## LaRu12B6 (space group R-3m)
r²SCAN results
lattice constant a: 10.06 Å
lattice constant c: 8.124 Å
density: 9.916 g/cm³
mean distance to the nearest neighbour: 2.248 Å

## Ag3GeS4 (space group Pmn21), -1% uniaxial strain along [001]
r²SCAN results
lattice constant a: 7.790 Å
lattice constant b: 6.927 Å
lattice constant c: 6.588 Å
density: 4.899 g/cm³
mean distance to the nearest neighbour: 2.330 Å
shortest distance from Ge to its first shell of neighbours: 2.228 Å

## Al6NbTi (space group Cmme, #67), at 8 GPa
r²SCAN results
lattice constant a: 5.310 Å
lattice constant b: 8.406 Å
lattice constant c: 10.62 Å
density: 4.241 g/cm³
mean distance to the nearest neighbour: 2.643 Å

## PdPt2Co (space group P4/mmm, #123), spins parallel
PBEsol results
lattice constant a: 2.705 Å
lattice constant c: 7.568 Å
density: 16.66 g/cm³
mean distance to the nearest neighbour: 2.622 Å

## Nb3TeI7 (space group P3m1, #156), -1.6% uniaxial strain along [11-20]
r2SCAN+D3(BJ) results
lattice constant a: 7.659 Å
lattice constant c: 6.968 Å
density: 6.136 g/cm³
mean distance to the nearest neighbour: 2.800 Å
shortest distance from Nb to its first shell of neighbours: 2.705 Å
longest distance from Nb to its first shell of neighbours: 3.060 Å

## EuTaO4 (space group C2/c)
PBEsol results
lattice constant a: 7.029 Å
lattice constant b: 11.00 Å
lattice constant c: 5.085 Å
density: 8.746 g/cm³
mean distance to the nearest neighbour: 1.978 Å
β of the conventional cell: 130.0 °

## Nb2TiTa2C5 (space group R3m)
r²SCAN results
lattice constant a: 3.149 Å
lattice constant c: 38.48 Å
density: 9.886 g/cm³
mean distance to the nearest neighbour: 2.216 Å
shortest distance from C to its first shell of neighbours: 2.188 Å
longest distance from C to its first shell of neighbours: 2.250 Å

## AlGa3Se2S2 (space group P3m1, #156), -1.2% uniaxial strain along [1-100]
HSE06+D3 results
lattice constant a: 3.635 Å
lattice constant c: 16.27 Å
density: 4.057 g/cm³
mean distance to the nearest neighbour: 2.378 Å
shortest distance from Al to its first shell of neighbours: 2.320 Å
longest distance from Al to its first shell of neighbours: 2.497 Å

## Cu8In3Sn (space group R3m)
r²SCAN results
lattice constant a: 5.015 Å
lattice constant c: 24.37 Å
density: 9.115 g/cm³
mean distance to the nearest neighbour: 2.632 Å

## Cr2W4NbZrN4 (space group I4mm, #107), +2.4% uniaxial strain along [001]
r²SCAN results
lattice constant a: 4.291 Å
lattice constant c: 15.55 Å
density: 12.53 g/cm³
mean distance to the nearest neighbour: 2.132 Å
shortest distance from Cr to its first shell of neighbours: 1.966 Å
longest distance from Cr to its first shell of neighbours: 2.008 Å

## gray Se
r2SCAN+D3(BJ) results
lattice constant a: 4.317 Å
lattice constant c: 5.021 Å
density: 4.854 g/cm³
mean distance to the nearest neighbour: 2.384 Å
shortest distance from Se to another atom: 2.384 Å
lab value: a = 4.36 Å (γ, hexagonal), density = 4.79 g/cm³ (hexagonal (metallic))

## C6H6N2OS2 (space group P21), at 0.5 GPa
r2SCAN+D3(BJ) results
lattice constant a: 8.965 Å
lattice constant b: 4.617 Å
lattice constant c: 9.939 Å
density: 1.680 g/cm³
mean distance to the nearest neighbour: 1.213 Å
shortest distance from H to its first shell of neighbours: 1.012 Å

## TiO2-B, -0.5% uniaxial strain along [100]
r²SCAN results
lattice constant a: 12.15 Å
lattice constant b: 3.750 Å
lattice constant c: 6.565 Å
density: 3.706 g/cm³
mean distance to the nearest neighbour: 1.856 Å
shortest distance from O to its first shell of neighbours: 1.770 Å
lab value: TiO2 (C2/m): a = 12.179, b = 3.741, c = 6.525 Å (powder, diffraction, on the paper's own axes); unstrained TiO2 (TiO2(B), monoclinic, C2/m): density = 3.73 g/cm³

## Ni2PdPtMn2 (space group P4/mmm, #123), at 2 GPa
PBEsol results
lattice constant a: 2.760 Å
lattice constant c: 10.08 Å
density: 11.44 g/cm³
mean distance to the nearest neighbour: 2.518 Å
shortest distance from Pd to its first shell of neighbours: 2.662 Å
longest distance from Pd to its first shell of neighbours: 2.760 Å

## HfYNO2 (space group I212121, #24)
HSE06 results
lattice constant a: 5.618 Å
lattice constant b: 5.741 Å
lattice constant c: 8.003 Å
density: 8.064 g/cm³
mean distance to the nearest neighbour: 2.127 Å
shortest distance from Y to its first shell of neighbours: 2.261 Å

## Pb2BaO3 (space group C2/c, #15), at 2 GPa
r²SCAN results
lattice constant a: 5.676 Å
lattice constant b: 11.06 Å
lattice constant c: 7.946 Å
density: 7.993 g/cm³
mean distance to the nearest neighbour: 2.267 Å
mean distance from the Pb site to its 3 nearest neighbours: 2.217 Å

## C20H14S2 (space group P21/c, #14), at 2 GPa
HSE06+D3 results
lattice constant a: 13.43 Å
lattice constant b: 7.044 Å
lattice constant c: 6.917 Å
density: 1.633 g/cm³
mean distance to the nearest neighbour: 1.200 Å
shortest distance from C to its first shell of neighbours: 1.079 Å

## Pt3SeS3Te2 (space group P3m1, #156), P3m1 order with 67% unlike pairs
r2SCAN+D3(BJ) results
lattice constant a: 3.764 Å
lattice constant c: 14.92 Å
density: 9.214 g/cm³
mean distance to the nearest neighbour: 2.506 Å

## CuAg2NiO4 (space group P2/m, #10)
r²SCAN results
lattice constant a: 5.060 Å
lattice constant b: 2.962 Å
lattice constant c: 6.410 Å
density: 7.257 g/cm³
mean distance to the nearest neighbour: 1.966 Å
β of the conventional cell: 106.8 °

## C4H4N8 (space group P21/c, #14)
HSE06+D3 results
lattice constant a: 7.401 Å
lattice constant b: 5.310 Å
lattice constant c: 9.367 Å
density: 1.624 g/cm³
mean distance to the nearest neighbour: 1.182 Å
β of the conventional cell: 114.3 °
lab value: a = 7.488, b = 5.266 Å (single crystal, 93 K, single-crystal X-ray diffraction, on the paper's own axes)

## Bi2FeCoO8 (space group Cmmm, #65), at 1.5 GPa
r²SCAN results
lattice constant a: 6.495 Å
lattice constant b: 6.511 Å
lattice constant c: 6.556 Å
density: 7.915 g/cm³
mean distance to the nearest neighbour: 1.923 Å
shortest distance from Co to its first shell of neighbours: 1.866 Å

## WCrB8 (space group Pmn21, #31), at 8 GPa
r²SCAN results
lattice constant a: 2.893 Å
lattice constant b: 11.16 Å
lattice constant c: 4.809 Å
density: 6.894 g/cm³
mean distance to the nearest neighbour: 1.819 Å

## AlCd2AgSe4 (space group Cm, #8), -1.5% uniaxial strain along [100]
HSE06 results
lattice constant a: 15.23 Å
lattice constant b: 4.200 Å
lattice constant c: 7.431 Å
density: 5.225 g/cm³
mean distance to the nearest neighbour: 2.498 Å
shortest distance from Cd to its first shell of neighbours: 2.576 Å

## Al5CuAg2 (space group Cmmm, #65), -1.5% biaxial strain in the (010) plane
r²SCAN results
lattice constant a: 5.479 Å
lattice constant b: 16.01 Å
lattice constant c: 2.793 Å
density: 5.616 g/cm³
mean distance to the nearest neighbour: 2.715 Å
shortest distance from Al to its first shell of neighbours: 2.698 Å

## GaBN2 (space group P-4m2), +2% uniaxial strain along [110]
HSE06 results
lattice constant a: 2.835 Å
lattice constant c: 4.191 Å
density: 5.354 g/cm³
mean distance to the nearest neighbour: 1.709 Å
shortest distance from N to its first shell of neighbours: 1.647 Å
longest distance from N to its first shell of neighbours: 1.647 Å

## CsO2Cl (space group Cmcm)
HSE06 results
lattice constant a: 6.610 Å
lattice constant b: 6.912 Å
lattice constant c: 8.484 Å
density: 3.433 g/cm³
mean distance to the nearest neighbour: 1.954 Å
shortest distance from Cs to its first shell of neighbours: 3.162 Å

## Tl2Te (space group P-3m1, #164), +4.5% biaxial strain in the (0001) plane
HSE06 results
remark: doubtful: two programs disagree under PBEsol
lattice constant a: 5.030 Å

## CoAg4Al3 (space group R3m), no spin
PBEsol results
lattice constant a: 2.845 Å
lattice constant c: 52.10 Å
density: 7.791 g/cm³
mean distance to the nearest neighbour: 2.650 Å

## In4AsSb3 (space group I-42m, #121)
r²SCAN results
lattice constant a: 6.447 Å
lattice constant c: 12.88 Å
density: 5.582 g/cm³
mean distance to the nearest neighbour: 2.732 Å

## TiNi3 (space group Pmmn)
r²SCAN results
lattice constant a: 4.069 Å
lattice constant b: 5.056 Å
lattice constant c: 4.466 Å
density: 8.094 g/cm³
mean distance to the nearest neighbour: 2.492 Å

## C28H12F4N4O2S2 (space group P-1, #2), at 1 GPa
HSE06+D3 results
lattice constant a: 6.849 Å
lattice constant b: 7.757 Å
lattice constant c: 11.43 Å
density: 1.739 g/cm³
mean distance to the nearest neighbour: 1.235 Å
shortest distance from F to its first shell of neighbours: 1.326 Å
lab value: C28H12F4N4O2S2 (P-1): a = 7.971, b = 11.72, c = 7.066 Å (single crystal, 298 K, single-crystal X-ray diffraction, on the paper's own axes)

## AlIn2Sb3 (space group Fmmm, #69)
PBEsol results
lattice constant a: 5.914 Å
lattice constant b: 5.917 Å
lattice constant c: 17.89 Å
density: 6.598 g/cm³
mean distance to the nearest neighbour: 2.895 Å